Crystal & Symmetry & System & Method & Remark & Result & experiment \\
\hline
NbFeIrAl & F-43m & neutral Nb vacancy, 32-atom cell & PBEsol & - & N(E) within ~0.4 eV of E$_{F}$ 0.545 states/eV per atom; electron spin polarization in an energy window around E$_{F}$ 46.03 %; total spin magnetic moment of the cell 2.804 μB; largest atomic spin magnetic moment 0.568 μB & - \\
orthorhombic VNb$_{2}$In$_{4}$PO$_{16}$ & Imm2 & - & PET-MAD-S 1.6+D3(BJ) (machine-learned potential) & - & incompressibility 80 GPa & - \\
tetragonal Sn$_{2}$Cu$_{2}$Pr & P4/nmm & (100) face, 6.6 Å thick & PBEsol & - & E$_{vac}$ − E$_{F}$ 3.8 eV & - \\
tetragonal Bi$_{4}$Au$_{2}$Ba & P4$_{2}$/mnm & Mg-on-Bi substitution (MgBi), dopant: Mg, 6.25% & r2SCAN & - & a-axis length 9.435 Å; lattice parameter c 4.661 Å; average of the 4 shortest interatomic distances from the doping site 2.903 Å; relative change in volume per atom -1.342 % & - \\
orthorhombic AgAu$_{2}$Pd$_{5}$ & Pbam & - & r2SCAN+SOC & - & N(E) within ~0.4 eV of E$_{F}$ 1.016 states/eV per atom & - \\
monoclinic GeSi$_{2}$ & P2$_{1}$/m & - & PBEsol & - & E$_{f}$ 0.0 eV/atom & - \\
rhombohedral indium monotelluride & R$\bar{3}$m & freestanding sheet, 2 monolayers & r2SCAN+D4+SOC & doubtful & conduction-band effective mass 0.32 m0 & - \\
Mn2ZnGa & Fm-3m & (110) surface, 4.1 Å film & PBEsol & doubtful: this method may have relaxed the cell to another structure than the given one & surface energy 1.7 J/m² & - \\
monoclinic AlGa$_{4}$InSb$_{6}$ & P2 & neutral In self-interstitial (In$_{i}$), 24-atom simulation cell & r2SCAN & - & maximum host-atom displacement Δr$_{max}$ 2.955 Å & - \\
Au$_{4}$Si & - & (110)-oriented film, t ≈ 8 Å, outermost Au atoms replaced with Ag & PBEsol & - & E$_{vac}$ − E$_{F}$ 4.0 eV & - \\
monoclinic Fr$_{6}$H$_{2}$BrF$_{3}$ & Cm & - & HSE06 & - & E$_{f}$ -1.6 eV/atom & - \\
cubic InPd$_{7}$ & Fm$\bar{3}$m & Zn-on-In substitution (ZnIn), 1 out of 4 & r2SCAN+SOC & - & N(E) within ~0.4 eV of E$_{F}$ 1.142 states/eV per atom & - \\
orthorhombic Al$_{3}$In$_{2}$PSb$_{4}$ & Imm2 & - & HSE06 & - & calculated largest energy gap near the Fermi level 0.934 eV; calculated electronic gap between occupied and empty levels 0.934 eV & - \\
Mg2CoWO6 & R3 & - & PBEsol+U & - & calculated electronic gap between occupied and empty levels 0.000 eV & - \\
tetragonal GaMnGe & P4/nmm & - & r2SCAN+rVV10 & - & N(E) within ~0.4 eV of E$_{F}$ 0.443 states/eV per atom; electron spin polarization in an energy window around E$_{F}$ -23.55 %; largest atomic spin magnetic moment 3.414 μB & ordered moment = 1.66 μB (Cu2Sb type, for Mn, M(I) site) \\
BaLa2FeS5 & I4/mcm & Cr substituting for Fe, 1 in 4 & HSEsol & - & calculated largest energy gap near the Fermi level 1.298 eV; calculated electronic gap between occupied and empty levels 1.298 eV; total spin magnetic moment of the cell 16 μB; largest atomic spin magnetic moment 3.421 μB & - \\
triclinic AlIn$_{5}$P$_{4}$Sb$_{2}$ & P1 & Sn-on-In substitution (SnIn) (site 1 of 5), 1 out of 20 & HSE06 & doubtful: it includes the strain energy of another functional's geometry & substitution energy E$_{sub}$ 0.9 eV & - \\
tetragonal Y$_{8}$Ca & I4/mmm & (110) face, 22.6 Å thick & HSE06 & doubtful: it includes the strain energy of another functional's geometry & surface energy 1.0 J/m² & - \\
Mg14YSn & P-6m2 & - & r2SCAN & - & N(E) within ~0.4 eV of E$_{F}$ 0.478 states/eV per atom & - \\
monoclinic TaZr$_{4}$S$_{10}$ & C2/m & - & PET-MAD-S 1.6 (machine-learned potential) & doubtful: it includes the strain energy of another functional's geometry & E$_{f}$ -1.7 eV/atom & - \\
cubic Bi$_{3}$Zr$_{4}$ & I$\bar{4}$3d & neutral Zr self-interstitial (Zr$_{i}$), in the zirconium-rich limit, using a cell of 28 atoms & PBEsol & - & defect formation energy 2.6 eV & - \\
β-gallium nitride & - & Sb-on-Ga substitution (SbGa), 1 out of 16 & r2SCAN & - & calculated largest energy gap near the Fermi level 1.395 eV; calculated electronic gap between occupied and empty levels 0.912 eV & undoped GaN (cubic, F-43m): band gap = 3.3 eV \\
tetragonal rutile vanadium dioxide & - & - & PET-OMat-S (machine-learned potential) & - & atomic volume 10 Å3/atom & volume = 9.77 Å³/atom (diffraction) \\
AlB2P2As & P21 & neutral As-on-P antisite (next to 4 B), 48-atom cell, from the pure elements & r2SCAN & - & defect formation energy 0.4 eV & - \\
cubic Mo$_{3}$Ti & Fm$\bar{3}$m & Ta-on-Ti substitution (TaTi), 1 out of 8 & HSE06 & - & substitution energy E$_{sub}$ -0.3 eV & - \\
monoclinic Ga$_{2}$CuInO$_{4}$ & C2/m & neutral Ga on the Cu site (GaCu), 32-atom simulation cell, with respect to the elemental phases & TM & doubtful: it includes the strain energy of another functional's geometry & defect formation energy -0.9 eV & - \\
monoclinic NbTaGe$_{4}$ & C2/m & (010) face, 10.1 Å thick & r2SCAN & - & nearest-neighbor distance averaged over all atoms 2.681 Å; film thickness t from the outermost nuclear positions 8.565 Å; smallest interatomic separation 2.623 Å & - \\
cubic GaRhHfMg & F$\bar{4}$3m & Zn-on-Ga substitution (ZnGa), 1 out of 8 & r2SCAN & - & a-axis length 6.437 Å; average of the 8 shortest interatomic distances from the doping site 2.772 Å; relative change in volume per atom -0.180 % & - \\
orthorhombic Ga$_{3}$In$_{5}$P$_{6}$Sb$_{2}$ & Fmm2 & neutral vacancy on the In sublattice (VIn) (next to 4 P), 32-atom simulation cell, with respect to the elemental phases & PET-OMat-S+D3(BJ) (machine-learned potential) & - & defect formation energy 3.7 eV & - \\
α-ThSi2-type lanthanum digermanide & I4$_{1}$/amd & As-on-Ge substitution (AsGe), 1 out of 20 & LDA & doubtful: it includes the strain energy of another functional's geometry & substitution energy E$_{sub}$ -0.3 eV & - \\
orthorhombic PdNiCo$_{6}$Fe$_{6}$ & Amm2 & - & PBEsol & - & mass per unit volume 9.031 g/cm^3; nearest-neighbor distance averaged over all atoms 2.401 Å; a-axis length 3.896 Å; cell parameter along the b axis 3.896 Å; lattice parameter c 20.68 Å; average distance from Pd to its 14 nearest neighbors 2.676 Å & - \\
CoTeMoO$_{6}$ & - & neutral vacancy on the Mo sublattice (VMo) in a sheet, 36-atom simulation cell & PBEsol & not the ground state; doubtful & VBM depth below vacuum 5.5 eV & - \\